Computed values

At the PBEsol level, VCr$_3$ (Fm-3m) (remark: without LO-TO splitting) shows a top zone-centre optical mode of 333 cm^-1.
At the PBEsol level, Sc$_3$Sb$_2$Se (Immm) (-3.6% axial strain in the [100] direction) (remark: without LO-TO splitting) shows a top zone-centre optical mode of 255 cm^-1.
At the MACE-MPA-0 (machine-learned potential) level, Ba$_2$SrRuS$_6$ (R-3) (remark: not the ground state; without LO-TO splitting) shows a top zone-centre optical mode of 352 cm^-1.
At the PBEsol level, ordered IrPTe$_{0.25}$Se$_{0.75}$ (R3) (cell parameters taken from Ir$_4$As$_4$TeSe$_3$) (remark: without LO-TO splitting) shows a top zone-centre optical mode of 375 cm^-1.
According to HSE06, CdInAlTe4 (I-4) (on the lattice of ZnInAlTe4) (remark: without LO-TO splitting) has a top zone-centre optical mode of 328 cm^-1.
According to r2SCAN, SrFeCoP$_2$ (I-4m2) (remark: without LO-TO splitting) has a top zone-centre optical mode of 414 cm^-1.
At the PBEsol level, ordered Hg$_{0.8}$Zn$_{0.2}$S$_{0.4}$Te$_{0.6}$ (R3m) (remark: without LO-TO splitting) shows a top zone-centre optical mode of 264 cm^-1.
According to r2SCAN, CuAl$_2$SeTe$_3$ (P1) (remark: without LO-TO splitting) has a top zone-centre optical mode of 346 cm^-1.
According to HSE12s, Zn4RhNi (I4/mmm) (remark: without LO-TO splitting) has a top zone-centre optical mode of 284 cm^-1.
In the lab, In2S3 (tetragonal defect spinel, I41/amd) shows a highest zone-centre phonon of 367 cm⁻¹ (Raman scattering). At the LDA level, In$_2$S$_3$ (C2/m) (remark: without LO-TO splitting) shows a top zone-centre optical mode of 365 cm^-1.
According to r2SCAN, BaCdOSe (P6$_3$mc) (ε$_{biax}$ = -0.75% in the (0001) plane) (remark: without LO-TO splitting) has a top zone-centre optical mode of 514 cm^-1.
At the MACE-MPA-0 (machine-learned potential) level, BaPbSe$_2$ (P6$_3$/mmc) (cell parameters taken from BaCaSe$_2$) (remark: without LO-TO splitting) shows a top zone-centre optical mode of 185 cm^-1.
At the EAM (force field) level, NiCu (Pm-3m) (remark: without LO-TO splitting) shows a top zone-centre optical mode of 236 cm^-1.
According to SevenNet-l3i5+D3(BJ) (machine-learned potential), Ag$_2$TeF$_6$ (P-31m) (remark: without LO-TO splitting) has a top zone-centre optical mode of 506 cm^-1.
At the PBEsol level, AuCuIn2O4 (P-6m2) (at 4 GPa) (remark: without LO-TO splitting) shows a top zone-centre optical mode of 715 cm^-1.
At the MACE-MPA-0 (machine-learned potential) level, LaHf$_2$Hg$_3$In$_6$ (C2/m) (remark: without LO-TO splitting) shows a top zone-centre optical mode of 171 cm^-1.
At the PET-OMat-S (machine-learned potential) level, Sc$_3$Ga (I4/mmm) (remark: without LO-TO splitting) shows a top zone-centre optical mode of 252 cm^-1.
According to PBEsol, WC-type TaC (P-6m2) (+1.12% shear strain between [11-20] and [1-100]) (remark: without LO-TO splitting) has a top zone-centre optical mode of 523 cm^-1.
According to PBEsol, ordered In$_{0.5}$Ga$_{0.5}$P$_{0.5}$Sb$_{0.5}$ (R3m) (remark: without LO-TO splitting) has a top zone-centre optical mode of 337 cm^-1.
At the r2SCAN level, In$_2$GaN$_3$ (P-3m1) (-0.75% axial strain in the [0001] direction) (remark: without LO-TO splitting) shows a top zone-centre optical mode of 589 cm^-1.
At the PBEsol level, YFe$_2$SiP (I4mm) (remark: without LO-TO splitting) shows a top zone-centre optical mode of 434 cm^-1.
According to PET-OMat-S (machine-learned potential), Na$_2$Li$_2$HfO$_4$ (C2/m) (remark: without LO-TO splitting) has a top zone-centre optical mode of 620 cm^-1.
At the rigid-ion Morse (force field) level, Mg4SiGeO8 (F-43m) (remark: without LO-TO splitting) shows a top zone-centre optical mode of 895 cm^-1.
According to LDA, AlB2-type YB$_2$ (remark: without LO-TO splitting) has a top zone-centre optical mode of 641 cm^-1.